Simulation summary

PbHgSeTe in R3m (at 2 GPa) was studied in PET-OMAD-S (machine-learned potential), where its V/N equals 27 Å³ per atom.
Within EDIP (force field), 21R-carborundum (+2% biaxial strain in the (0001) plane) is found to have a V/N of 11 Å³ per atom. When unstrained SiC (P3m1) is measured, the volume is 10.34 Å³/atom (diffraction).
NbTiC2 in P4/mmm, no. 123 was studied in PET-MAD-S 1.6 (machine-learned potential), where its V/N equals 11 Å³ per atom.
Within GGA-PBE, ScAlSi in P-6m2, no. 187 is found to have a V/N of 18 Å³ per atom.